Formula  Symmetry  Case  Functional  Remark  Result  experimental value
SrCaO2  No. 166  -  MACE-MPA-0 (machine-learned potential)  without LO-TO splitting  highest Γ-point phonon frequency 429 cm^-1  -
B2 ruthenium monoaluminide  -  +2.4% (001) biaxial strain  MACE-MPA-0 (machine-learned potential)  -  total energy per atom referenced to zero strain 18.58 meV/atom; mean biaxial stress (tension positive) 8.725 GPa  -
bismuth(III) oxybromide  No. 129  lattice parameters set to BiOCl values  HSE06@PBE  -  calculated energy band gap 3.1 eV  unstrained BiOBr (P4/nmm): band gap = 2.75 eV (indirect)
Heusler LiIrGa2  -  -1.5% (001) biaxial strain  PBEsol  -  volume per atom 14 Å³/atom  unstrained LiIrGa2 (Fm-3m): volume = 13.53 Å³/atom (diffraction)
In3GaSe4  P3m1  -  PBE+D3(BJ)  -  hole effective mass (harmonic mean over directions) 0.130 m_0  -
PdNi2In3  No. 160  under 4 GPa  PBE  -  cell length a 4.210 Å; unit-cell parameter c 21.43 Å; density 8.605 g/cc; avg. NN distance rNN 2.569 Å; ⟨d⟩ from the Ni site to its 8 NNs 2.614 Å  -
InGaSeTe  Fmmm  +2.25% biaxial strain in the (001) plane  PBE  -  volume per atom 30 Å³/atom  -
CuGe2Pb3O6  P4mm  -  PBE  doubtful: it includes the strain energy of another functional's geometry  formation energy from the elements -0.9 eV atom⁻¹  -
SnSi4C5  No. 160  shear strain of +4.5% between the [1-100] and [0001] directions  GFN1-xTB (tight binding)  -  me* 0.68 m_0  -
K2AuSbCl6  No. 225  -  PBE  -  hole effective mass (harmonic mean over directions) 0.310 m_0  -
TiHfCN  R3m  -  LDA  -  density of states within about 0.2 eV of the Fermi energy 0.300 states/eV per atom; mean Fermi speed 6.620 10⁵ m/s  -
δ-tungsten mononitride  No. 187  under 16 GPa  PET-MAD-S 1.6 (machine-learned potential)  without LO-TO splitting  highest Γ-point phonon frequency 483 cm^-1  -
Co3Ir  No. 25  +2% (001) biaxial strain  PBE  -  volume per atom 12 Å³/atom  -
zirconium(IV) telluride  No. 164  -2% (0001) biaxial strain  LDA  without LO-TO splitting  highest Γ-point phonon frequency 230 cm^-1  -
MgPdF4  No. 65  -  PBE  -  density of states within about 0.2 eV of the Fermi energy 0.889 states/eV per atom  -
zinc telluride  No. 216  +0.8% strain applied along the [001] axis  PBE  doubtful  total (electronic + ionic) dielectric constant 12  unstrained ZnTe (zincblende, F-43m): static permittivity = 10.4
BaSrHf2O6  No. 123  under biaxial strain of +2% in the (100) plane, other dimensions fixed  PBEsol  -  total energy per atom referenced to zero strain 13.83 meV/atom; mean biaxial stress (tension positive) 7.791 GPa  -
ZrNb5  No. 10  -  PBEsol  -  density of states within about 0.2 eV of the Fermi energy 1.500 states/eV per atom  -
ilmenite-type calcium metastannate  -  under 3 GPa  PBEsol  -  me* 0.37 m_0  -
β-pyrochlore RbOs2O6  -  -1.5% strain applied along the [001] axis  PBEsol  -  calculated energy band gap 0.0 eV  unstrained RbOs2O6 (Fd-3m): band gap = 0 eV (a metal, no gap)
orthorhombic tridymite (silicon(IV) oxide)  No. 20  -2.4% (100) biaxial strain  PBEsol  -  cell length a 4.943 Å; cell parameter along the b axis 8.662 Å; unit-cell parameter c 8.118 Å; density 2.296 g/cc; avg. NN distance rNN 1.613 Å; shortest Si–neighbor distance in the first coordination shell 1.605 Å  SiO2 (C2221): a = 5.034, b = 8.755, c = 8.212 Å (diffraction, on the paper's own axes); unstrained SiO2 (α-tridymite, C2221): density = 2.26 g/cm³
Ga7AlAs8  No. 8  +2% (100) biaxial strain  GFN1-xTB (tight binding)  -  volume per atom 24 Å³/atom  -
Ti2Cl3I3  No. 38  -0.5% strain applied along the [100] axis  PBE+D3(BJ)  -  volume per atom 29 Å³/atom  -
YSc4AlN6  P4mm  -  PBEsol  -  formation energy from the elements -1.8 eV atom⁻¹  -